Experimentally, unstrained CaZn2P2 (P-3m1) has a volume of 19.31 Å³/atom (diffraction). Within PET-OMat-S (machine-learned potential), CaZn2P2 (space group P-3m1) (-3% biaxial strain in the (0001) plane) is found to have a volume of 18.6 Å³ per atom.
Within HISS, MgCoGe (space group P4/nmm) (biaxial ε∥ = +1.5%, (001) plane) is found to have a volume of 15.3 Å³ per atom.
Within DFT (PBEsol), In2PbBr2I2 (space group C2/m) is found to have a volume of 36.7 Å³ per atom.
Within DFT (PBEsol), BeHg2Te3 (space group Cmc21) is found to have a volume of 29.5 Å³ per atom.
MoNb4N5 (space group P-6m2) was studied in HISS, where its volume equals 10.4 Å³ per atom.
Within SOGGA, CaLa2Ir (space group R3m) (at 4 GPa) is found to have a volume of 31.0 Å³ per atom.
As measured, unstrained AgCl (Fm-3m) has a volume of 21.33 Å³/atom (diffraction). Within DFT (PBEsol), rock-salt AgCl (space group Fm-3m) (+0.8% uniaxial strain along [111]) is found to have a volume of 20.2 Å³ per atom.
In experiments on Ti2Pd (I4/mmm), the volume is 16.00 Å³/atom (diffraction). Within r2SCAN+D3(BJ)-ATM+SOC, Ti2Pd (space group P4/nmm) is found to have a volume of 16.1 Å³ per atom.